Calculated properties

crystal, space group, system, functional, remark, result, measured
NaCaInF6, P3, -, SevenNet-0 (machine-learned potential), -, compression modulus 82 GPa, -
Cd2SrBr6, P-62m, -, HSE06, -, theoretical E_g 2.12 eV, -
rubidium hexafluorotantalate, Fm-3m, -1% uniaxial deformation along [001], r2SCAN, without LO-TO splitting, maximum zone-center phonon frequency (no LO-TO splitting) 694 cm-1, -
orthorhombic lithium magnesium nitride, -, -, r2SCAN, -, cell length a 7.128 Å; lattice constant b 3.476 Å; c-axis length 4.982 Å; volumetric mass density 2.435 g/cm3; average nearest-neighbor distance 2.099 Å, "a = 7.159, b = 3.507, c = 5.014 Å (powder, on the paper's own axes); LiMgN (antifluorite type): density 2.41 g/cm³"
FrRb2TaO4, I-42m, "(001) biaxial strain, ε = -2%", r2SCAN, -, E(ε) − E(0) 2.337 meV/atom; avg. in-plane stress (+ = tension) -0.706 GPa, -
YZr2Ni2, I4/mmm, -, r²SCAN+rVV10, -, theoretical E_g 0.00 eV, -
antimony sulfide, P2_1/c, "(010) biaxial strain, ε_∥ = +1.6%, ε_⊥ = 0", LDA, -, theoretical lowest direct bandgap 1.569 eV, "unstrained Sb2S3 (Pnma): smallest direct gap 1.72 eV (single crystal, direct, optical absorption)"
LaCoSi3, I4mm, -, PBEsol, -, enthalpy of formation -0.77 eV atom⁻¹, -
KInCl4, I-4, -, PBEsol, without LO-TO splitting, maximum zone-center phonon frequency (no LO-TO splitting) 317 cm-1, -
Zr3S4Te2, P3m1, "(0001) biaxial strain, ε = -3%", HSE06+D3(BJ), -, mean density of states in a window of roughly ±0.2 eV centred on E_F 0.215 states/eV per atom; E(ε) − E(0) 19.59 meV/atom; avg. in-plane stress (+ = tension) -4.330 GPa, -
Ba2Ag2SeTeF2, P4mm, +3% biaxial strain in the (100) plane, PET-MAD-S 1.6 (machine-learned potential), -, E(ε) − E(0) 11.59 meV/atom; avg. in-plane stress (+ = tension) 2.503 GPa, -
Sc3InO, Pmmm, -, r2SCAN, -, mean density of states in a window of roughly ±0.2 eV centred on E_F 0.548 states/eV per atom; direction-averaged Drude plasma frequency 3.213 eV; directionally averaged resistivity–mean free path product 18.30 10⁻¹⁶ Ω m², -